At the r2SCAN+D3(BJ) level, TaHfSi2O8 [No. 12] (-0.75% biaxial strain in the (100) plane) shows a volume per atom of 12.1 Å³/atom.
At the SCAN level, rutile stannic oxide shows a volume per atom of 12.0 Å³/atom. When it is measured, the volume is 11.91 Å³/atom (diffraction).